First-principles data

formula & symmetry & system & theory & remark & ω$_{max}$(Γ) [1/cm] & experiment \\
\hline
CeAl$_{4}$ intermetallic & I4/mmm, no. 139 & - & PET-OMat-S (machine-learned potential) & without LO-TO splitting & 388 & - \\
Mg$_{2}$PbSbBr$_{3}$ & P4/mmm, no. 123 & - & PET-OMat-S (machine-learned potential) & without LO-TO splitting & 207 & - \\
Pb2ZrTiO6 & P4mm & - & PBEsol & without LO-TO splitting & 783 & - \\
α-GeTe & - & - & PBE & without LO-TO splitting & 138 & highest zone-centre phonon = 127 cm⁻¹ (rhombohedral ferroelectric, Raman scattering) \\
zirconium platinum sulfide (ZrPtS$_{4}$) & - & 2D sheet, +1% in-plane uniaxial strain perpendicular to the shortest lattice vector & SevenNet-0 (machine-learned potential) & without LO-TO splitting & 317 & - \\
PtCu$_{2}$ intermetallic & P$\bar{3}$m1, no. 164 & +0.5% equibiaxial strain in (0001) & PBE & without LO-TO splitting & 234 & - \\
Mn$_{7}$Co intermetallic & Im$\bar{3}$m, no. 229 & - & PET-OMat-S (machine-learned potential) & without LO-TO splitting & 288 & - \\
wurtzite InAs & - & - & PBEsol & without LO-TO splitting & 210 & InAs (P63mc): highest zone-centre phonon = 217.2 cm⁻¹ (nanostructure, 78 K, Raman scattering) \\
Ga$_{2}$NP & P$\bar{4}$m2, no. 115 & - & RPBE & without LO-TO splitting & 465 & - \\
cesium iodide (CsI) & Fm$\bar{3}$m, no. 225 & - & LAK & without LO-TO splitting & 70 & CsI (Pm-3m): highest zone-centre phonon = 63.7 cm⁻¹ (give or take 1.7) \\
Mg$_{2}$SSe & P$\bar{4}$m2, no. 115 & -2% equibiaxial strain in (001) & PBEsol & without LO-TO splitting & 338 & - \\
wurtzite BAs & P6$_{3}$mc, no. 186 & ε$_{biax}$ = +2.4% in the (0001) plane, all other strains zero & PBEsol & without LO-TO splitting & 681 & unstrained BAs (zinc blende, F-43m): highest zone-centre phonon = 697.7 cm⁻¹ (single crystal, Raman spectroscopy) \\